Calculated properties

## AgNiCu2Al4 intermetallic [Pmmm], +4.5% biaxial strain parallel to (001)
GGA-PBEsol results
calculated band gap: 0.00 eV

## Pb2CGe [Cm], -2% biaxial strain in the (100) plane
GGA-PBEsol results
calculated band gap: 0.00 eV

## titanium(IV) oxide (TiO2) [P42/nmc]
WC results
calculated band gap: 2.47 eV
experimental value: TiO2 (phase not stated): band gap = 3.2 eV (bulk)

## barium scandium niobium oxide (Ba2ScNbO6) [P4/mmm], +3% uniaxial deformation along [110], cell otherwise fixed
HSE06 results
calculated band gap: 1.66 eV

## zinc metavanadate (ZnV2O6) [C2], uniaxially strained by +1.5% along [001]
LDA results
calculated band gap: 2.50 eV
experimental value: ZnV2O6 (C2): optical gap = 2.09 eV (from a Tauc plot for an indirect gap, at an unstated temperature, by diffuse reflectance, on a powder)

## Ti3W4 intermetallic [Fmmm]
r²SCAN+rVV10 results
calculated band gap: 0.00 eV

## ordered Si0.5Ge0.5 [Cm], (001)-plane biaxial strain: +3%, cell clamped out of plane
HSE06 results
calculated band gap: 0.74 eV
experimental value: Si0.5Ge0.5 (alloy, amorphous): optical gap = 1.43 eV (film, hydrogenated a-Si,Ge:H, about 50 at.% Ge, magnetron sputtered, Tauc plot)

## trilithium bismuthide (Li3Bi) [Fm-3m], same cell size and shape as Li3Zn
SCAN results
calculated band gap: 0.46 eV

## Na2KS3 [Amm2], +1.5% uniaxial strain along [100]
HSE06@PBE results
calculated band gap: 2.17 eV

## hexagonal cadmium(II) telluride [P63mc], uniaxially strained by -0.5% along [1-100]
LDA results
calculated band gap: 0.69 eV
experimental value: CdTe (P63mc): band gap = 1.47 eV (film, UV-Vis absorption)

## lead nickel tungstate (Pb2NiWO6) [Fm-3m], uniaxially strained by +1% along [001]
HSE06 results
calculated band gap: 3.52 eV

## Ga3AlN4 [P3m1]
LDA (VWN) results
calculated band gap: 2.37 eV
experimental value: Al0.25Ga0.75N (alloy, amorphous): optical gap = 4.1 eV (film, from transmission cutoff near 300 nm, UV-visible transmission)